Computed values

* NiC2N2S2 (C2/m): HSE06 maximum site-projected spin moment 1.568 μB [expt.: ordered moment 1.75 μB (for Ni, at 1.5 K, by neutron diffraction, on a powder)]